{"compound": "Heusler Ru2HfSn", "space_group": "Fm-3m", "method": "BEEF-vdW", "V/N [Å^3/atom]": 16.8}
{"compound": "alpha-lanthanum dicarbide", "expt.": "a = 3.934, c = 6.572 Å (diffraction)", "method": "optB86b-vdW", "unit-cell edge length a [angstrom]": 3.916, "lattice constant c [angstrom]": 6.560}
{"compound": "bytízite (Cu3SbSe3)", "expt.": "volume = 20.70 Å³/atom (diffraction)", "method": "revPBE+D3", "remark": "it relaxed far from the starting structure", "V/N [Å^3/atom]": 18.5}
{"compound": "CsInCl3", "space_group": "#87", "method": "AM05", "remark": "it relaxed far from the starting structure", "unit-cell edge length a [angstrom]": 17.385, "lattice constant c [angstrom]": 11.131}
{"compound": "platinum diarsenide", "space_group": "#205", "method": "OFR2", "rigidity modulus μ of the isotropic aggregate [GPa]": 94.3, "E_iso [GPa]": 234, "ν_iso": 0.243, "single-crystal elastic constant C11 [GPa]": 320, "single-crystal elastic constant C12 [GPa]": 67.7, "single-crystal elastic constant C13 [GPa]": 67.7}
{"compound": "mullite-type BiMn2O5", "method": "HSE06", "μ_spin(Mn) [Bohr magnetons]": 3.28}
{"compound": "vanadyl molybdate", "space_group": "#85", "expt.": "ordered moment = 0.41 μB (for V, 2 K, neutron powder diffraction)", "method": "r²SCAN", "μ_spin(V) [Bohr magnetons]": 0.62}
{"compound": "BaGa2Si2O8", "space_group": "#15", "expt.": "BaGa2Si2O8 (phase not stated): static permittivity = 7.6 (ceramic, microwave frequency)", "method": "PBE+D3", "static ε_r": 8.4}
{"compound": "CsYCdSe3", "space_group": "#63", "expt.": "volume = 30.91 Å³/atom (153 K, diffraction)", "method": "HSE06", "V/N [Å^3/atom]": 32.4}
{"compound": "wurtz-kesterite Li2ZnSnSe4", "method": "RPBE", "formation enthalpy [eV per atom]": -0.79}
{"compound": "MgTe2O5", "space_group": "#60", "method": "revPBE", "remark": "of the electrons alone, at long wavelengths", "refractive index": 2.06, "birefringence": 0.126}
{"compound": "AlB2-type MgB2", "space_group": "P6/mmm", "method": "LDA", "single-crystal elastic constant C33 [GPa]": 279, "single-crystal elastic constant C44 [GPa]": 79.0, "single-crystal elastic constant C66 [GPa]": 193}
{"compound": "CsVO3", "space_group": "Pbcm", "method": "vdW-DF-cx", "formation enthalpy [eV per atom]": -2.46}
{"compound": "monoclinic chromium(II) sulfide", "expt.": "formation enthalpy = -155.65 kJ/mol (monoclinic, 298 K)", "method": "PET-OMat (a learned potential that was trained on PBE), at its own relaxed structure and not DFT's", "remark": "in space group P6_3/mmc", "formation enthalpy [eV per atom]": -0.46}
{"compound": "Pb", "space_group": "Fm-3m", "expt.": "a = 4.95 Å (fcc (A1), 293 K, 99.99% purity, X-ray diffraction)", "method": "revPBE+D3", "unit-cell edge length a [angstrom]": 4.937}
{"compound": "Cs2Hg3I8", "space_group": "#8", "method": "rVV10", "formation enthalpy [eV per atom]": -0.67}